DFT results

PbFeO2 (P4/mmm); r2SCAN; computed bandgap energy 0.00 eV
ordered NiGe0.25Si0.75 (R3); PW91; mean density of states in a window of roughly ±0.2 eV centred on E_F 0.336 states/eV per atom
Zr2Sn2S7Se (P3m1), at p = 1 GPa; PBE+D3(BJ); electron band mass 0.62 m₀
FeCo2Ni (P4/mmm); PBE; mean atomic volume 11.1 Å³/atom
4H-ZnS; r2SCAN; mean atomic volume 19.6 Å³/atom; vs experiment: volume 19.81 Å³/atom (4-layer polytype, diffraction)
Al6AsP2Sb3 (Cm); PET-OMAD-S (machine-learned potential); mean atomic volume 24.9 Å³/atom
Tl2LiInCl6 (P4/mmm); PW91 (remark: doubtful: it includes the strain energy of another functional's geometry); formation energy per atom -1.21 eV/atom
TiMoIr3Co3 (P-4m2), (001) in-plane biaxial strain of +2%, no out-of-plane cell relaxation; PBEsol; mean density of states in a window of roughly ±0.2 eV centred on E_F 0.739 states/eV per atom; E_strain 19.94 meV per atom; average of the two in-plane principal stresses (tension taken as positive) 12.35 GPa
Bi3Te2Se (P3m1), (0001) in-plane biaxial strain of -2.4%, no out-of-plane cell relaxation; PBE+D3(BJ); computed bandgap energy 0.21 eV
BiSeS (C2/m); vdW-DF-C09; computed bandgap energy 0.59 eV
Mo2N (I41/amd), -1.2% (001) biaxial strain; PBEsol; mean density of states in a window of roughly ±0.2 eV centred on E_F 0.663 states/eV per atom; E_strain 6.411 meV per atom; average of the two in-plane principal stresses (tension taken as positive) -7.387 GPa
ordered W0.25Mo0.75S2, ultrathin sheet, uniaxial strain of +3% parallel to the shortest primitive vector; GFN1-xTB (tight binding); electron band mass 0.50 m₀
IrPt3Si4 (Pm); TPSS; mean density of states in a window of roughly ±0.2 eV centred on E_F 0.241 states/eV per atom
Al3P2As (P3m1); PBE; electron band mass 0.33 m₀
ZnSiO3 (R32); PBE; calculated density 5.140 g/cm3; mean distance to the closest neighbouring atom 1.850 Å; cell length a 4.959 Å; c 12.88 Å; mean distance d_avg of the 6 nearest atoms from the Zn site 2.135 Å; vs experiment: ZnSiO3 (ilmenite, R-3): density 5.253 g/cm³ (X-ray density, powder X-ray diffraction)
In5GaSe6, ultrathin sheet, under an in-plane biaxial strain of +1.2%; HSE06@PBE; E_vac − E_CBM 4.44 eV
ordered Ga0.75Al0.25 (I4/mmm), at p = 16 GPa; LDA (remark: without LO-TO splitting); top zone-centre optical mode 279 cm-1
β-GeBr4, at p = 1 GPa; rev-vdW-DF2; mean atomic volume 31.0 Å³/atom; vs experiment: GeBr4 (P21/c) at ambient pressure: volume 34.68 Å³/atom (93 K, diffraction)
YSc2N3 (Immm), at p = 8 GPa; PBE; mean atomic volume 12.1 Å³/atom
MnFe2Ni3 (C2/m); MEAM (force field); lowest q = 0 optical phonon frequency ν_opt (minus sign if imaginary) 116.7 cm-1
CuBr-IV, +0.75% (001) biaxial strain; HSE06 (remark: doubtful: the cell may not be fully relaxed); computed smallest direct gap 2.446 eV; vs experiment: unstrained CuBr (cubic, F-43m): band gap 2.94 eV (300 K, direct)
Pb2TiSnO6 (Pmm2), +0.5% (001) biaxial strain; B3LYP; computed bandgap energy 3.48 eV
Hf3TiO8 (P2/m); PBE; computed bandgap energy 2.22 eV
monoclinic InSe; HSE06@PBE; computed bandgap energy 1.55 eV; vs experiment: InSe (rhombohedral, R3m): band gap 1.32 eV (indirect)